Q: What does rev-vdW-DF2 give for P on the Ge site (P$_\text{Ge}$) in Ge$_{2}$As$_{2}$Te$_{5}$ (No. 164) (1/8 substitution)?
A: The calculated widest gap near the Fermi level is 0.216 eV and the calculated gap between filled and empty levels is 0.000 eV.

Q: What does HSE06@PBE give for Ga4AlP5 (Cm)?
A: The calculated widest gap near the Fermi level is 2.207 eV and the calculated gap between filled and empty levels is 2.207 eV.

Q: What does SCAN give for ordered PbTi$_{0.5}$Hf$_{0.5}$O$_{3}$ (No. 25)?
A: The calculated widest gap near the Fermi level is 2.668 eV and the calculated gap between filled and empty levels is 2.668 eV.

Task: estimate the MS2 result for ordered In$_{0.5}$Al$_{0.5}$P$_{0.25}$As$_{0.75}$ (No. 6).
Answer: calculated widest gap near the Fermi level 1.209 eV and calculated gap between filled and empty levels 1.209 eV

Q: What does HSE06@PBE give for rock-salt RbI (No. 225)?
A: The calculated widest gap near the Fermi level is 4.676 eV and the calculated gap between filled and empty levels is 4.676 eV.
In experiments on it, the band gap is 6.2 eV (at an uncertain temperature).

Q: What does DFT-PBE give for ordered Mg$_{0.4}$Zn$_{0.6}$O (No. 166)?
A: The calculated widest gap near the Fermi level is 1.643 eV and the calculated gap between filled and empty levels is 1.643 eV.
As measured, Mg0.4Zn0.6O (alloy, wurtzite, P63mc) has an optical gap of 4.35 eV (film, 298 K, direct-gap plot, excitonic edge, barrier layer, optical transmittance).

Task: estimate the DFT-r2SCAN result for Cl substituting for O (next to 1 Zr) in Pb2ZrTiO6 (P4mm) (8.33% Cl).
Answer: calculated widest gap near the Fermi level 2.994 eV and calculated gap between filled and empty levels 0.000 eV

Q: What does PBE0@PBE give for ordered Hf$_{0.5}$Zr$_{0.5}$GeO$_{4}$ (No. 82)?
A: The calculated widest gap near the Fermi level is 6.648 eV and the calculated gap between filled and empty levels is 6.648 eV.

Task: estimate the DFT (LDA) result for Br on the S site (Br$_\text{S}$) in ZrSSe (No. 12) (1/12 substitution).
Answer: calculated widest gap near the Fermi level 0.394 eV and calculated gap between filled and empty levels 0.000 eV
When undoped ZrSSe (alloy, P-3m1) is measured, the band gap is 1.32 eV (optical absorption).

Task: estimate the RPBE result for geikielite (MgTiO3) (R-3).
Answer: calculated widest gap near the Fermi level 3.671 eV and calculated gap between filled and empty levels 3.671 eV
As measured, it has a band gap of 3.7 eV (298 K).

Task: estimate the r²SCAN+rVV10 result for ordered W$_{0.5}$Mo$_{0.5}$Te$_{2}$ (No. 187).
Answer: calculated widest gap near the Fermi level 0.719 eV and calculated gap between filled and empty levels 0.719 eV

Task: estimate the DFT-HSE06 result for Ga substituting for Si (site 1 of 3) in 6H-SiC (P63mc) (16.7% Ga).
Answer: calculated widest gap near the Fermi level 0.754 eV and calculated gap between filled and empty levels 0.000 eV
As measured, undoped SiC (6H, P63mc) has a band gap of 3.05 eV (approximate).

Task: estimate the WC result for a neutral native O interstitial (O$_\text{i}$) in ZrO$_{2}$ (No. 137) (cell size N$_{atoms}$ = 24).
Answer: calculated widest gap near the Fermi level 3.364 eV and calculated gap between filled and empty levels 3.364 eV
Experiment gives undoped ZrO2 (tetragonal, P42/nmc) a band gap of 5.8 eV.

Q: What does HSE06@PBE give for As on the Sb site (As$_\text{Sb}$) (next to 3 Al and 1 In) in ordered In$_{0.5}$Al$_{0.5}$Sb (No. 160) (1/14 substitution)?
A: The calculated widest gap near the Fermi level is 0.811 eV and the calculated gap between filled and empty levels is 0.811 eV.

Task: estimate the HSE06@PBE result for Ge2SiN4 (Cc).
Answer: calculated widest gap near the Fermi level 4.122 eV and calculated gap between filled and empty levels 4.122 eV

Q: What does DFT-PBEsol give for Zn3Al2S6 (R3)?
A: The calculated widest gap near the Fermi level is 2.592 eV and the calculated gap between filled and empty levels is 2.592 eV.

Q: What does HSE06@PBE give for neutral F at an interstitial site (F$_\text{i}$) in ordered Ge$_{0.5}$Si$_{0.5}$O$_{2}$ (No. 20) (cell size N$_{atoms}$ = 24)?
A: The calculated widest gap near the Fermi level is 3.701 eV, the calculated gap between filled and empty levels is 2.027 eV, the net spin moment of the cell is 1 μB and the largest spin moment on one atom is 0.339 μB.

Q: What does DFT-HSE06 give for TlAlPAs (P3m1)?
A: The calculated widest gap near the Fermi level is 0.290 eV and the calculated gap between filled and empty levels is 0.290 eV.

Task: estimate the DFT-r2SCAN result for a neutral Ge vacancy (V$_\text{Ge}$) (next to 3 Ge and 1 Si) in ordered Si$_{0.5}$Ge$_{0.5}$ (No. 11) (+2% biaxial strain in the (001) plane (cubic {110}), 64-atom supercell).
Answer: calculated widest gap near the Fermi level 0.203 eV and calculated gap between filled and empty levels 0.000 eV
In the lab, Si0.5Ge0.5 (alloy, amorphous) shows an optical gap of 1.45 eV (film, hydrogenated a-Si,Ge:H, about 50 at.% Ge, glow discharge, Tauc plot).

Q: What does AM05 give for Hf on the In site (Hf$_\text{In}$) in InVC$_{2}$ (No. 8) (ε$_{biaxial}$ = +1.5%, strain plane (11$\bar{2}$0) in the ordered-cell basis, Hf doping level 25%)?
A: The calculated widest gap near the Fermi level is 0.706 eV and the calculated gap between filled and empty levels is 0.000 eV.

Task: estimate the DFT-PBEsol result for Li2CdZnP2 (R3m) (under +2% of biaxial strain in the (0001) plane ({111} on the underlying cubic axes)).
Answer: calculated widest gap near the Fermi level 0.855 eV and calculated gap between filled and empty levels 0.855 eV

Task: estimate the DFT (LDA) result for ordered GaSe$_{0.75}$S$_{0.25}$ (No. 156) (-2.4% biaxial strain in the (0001) plane).
Answer: calculated widest gap near the Fermi level 1.216 eV and calculated gap between filled and empty levels 1.216 eV

Task: estimate the DFT-PBE result for GeSi$_{5}$ (No. 119).
Answer: calculated widest gap near the Fermi level 0.640 eV and calculated gap between filled and empty levels 0.640 eV

Task: estimate the HSE06@PBE result for ordered Mo$_{0.5}$W$_{0.5}$Se$_{2}$ (No. 187) (remark: doubtful: the step to a band edge, which was taken from another method's bands, may not hold here).
Answer: calculated widest gap near the Fermi level 1.244 eV and calculated gap between filled and empty levels 1.244 eV
In the lab, Mo0.5W0.5Se2 (monolayer, P63/mmc) shows an optical gap of 1.65 eV (monolayer, 12 K, photoluminescence).